Calculated properties

Compound	Symmetry	System	Functional	Remark	Result	measured
CuAsH4	Cmmm	on the lattice of CuSbH4	DFT (PBE)	-	DOS at E_F 0.160 states/eV per atom	-
As1 Ga1 In2 N2	Imm2	-	DFT (PBE)	-	arithmetic mean of the Voigt and Reuss shear moduli 45.02 GPa; modulus of elasticity (Hill average) 116.6 GPa; Poisson's ratio from the Hill-averaged bulk and shear moduli 0.295; H_V (empirical estimate) 6.798 GPa; isotropic aggregate V_P 5.050 km/s; v_t (polycrystal) 2.724 km/s	-
tetragonal rutile VO2	-	-0.5% biaxial strain in the (001) plane	DFT (r2SCAN)	doubtful	density of states within about 0.2 eV of the Fermi energy 0.890 states/eV per atom; E_strain 0.742 meV/atom; mean biaxial stress (tension positive) -2.156 GPa	-
Fe1 S2	Pnnm	on the lattice of FeSe2	DFT (r2SCAN)	without LO-TO splitting	highest phonon wavenumber at q = 0 (without LO–TO splitting) 330 cm-1	unstrained Fe1 S2 (pyrite, cubic, Pa-3): highest zone-centre phonon 430 cm⁻¹ (single crystal, 300 K, micro-Raman)
W2Ta3	Fmmm	on the lattice of W2Mo3	r2SCAN+rVV10	-	density of states within about 0.2 eV of the Fermi energy 0.731 states/eV per atom	-
Nb1 O4 Ta1	P2_1/c	-	SevenNet-l3i5 (machine-learned potential)	-	arithmetic mean of the Voigt and Reuss shear moduli 72.56 GPa; modulus of elasticity (Hill average) 197.0 GPa; Poisson's ratio from the Hill-averaged bulk and shear moduli 0.357; isotropic aggregate V_P 6.528 km/s; v_t (polycrystal) 3.074 km/s; Debye temperature from elastic constants 447.7 K	-
rutile PtO2	-	-	DFT (PBE)	-	average volume per atom 11.4 Å^3/atom	-
NbW2Si6	C222	-	PET-MAD-S 1.6 (machine-learned potential)	-	average volume per atom 13.6 Å^3/atom	-
Ag1 In1 Mg2 Se4	Cm	-	WC	doubtful: it includes the strain energy of another functional's geometry	formation energy -0.78 eV per atom	-
Br6 Ce1 La1	P-6	-	hybrid DFT (HSE06)	-	highest spin moment of any atom 0.983 μB	-
Al1 Ga1 N2	P3m1	+4.5% shear strain between [0001] and [1-100]	GW (G₀W₀@PBEsol)	-	computed E_g^dir 3.813 eV	-
CdCr2S4 thiospinel	-	spins ferromagnetic	DFT (r2SCAN)	-	cell parameter a 10.28 Å; mass per unit volume 4.210 g cm⁻³; average nearest-neighbor distance 2.435 Å	CdCr2S4 (spinel, Fd-3m): a = 10.19 Å, density 4.23 g/cm³ (experimental density)
F4 Na1 Sb1	R-3m	-	DFT-LDA	doubtful	hole eff. mass (directional harmonic avg.) 2.953 m0	-
B6 N1 P3 Sb2	P3m1	-	MACE-MPA-0 (machine-learned potential)	-	lowest zone-center optical phonon frequency (negative if imaginary) -162.9 cm-1	-
InOCl	-	sheet, +1.2% biaxial strain in its plane	DFT (PBE)	-	computed bandgap 2.48 eV	-
Cu7 Ni1	C2/m	-1.2% biaxial strain in the (001) plane	GFN1-xTB (tight binding)	-	average volume per atom 13.5 Å^3/atom	-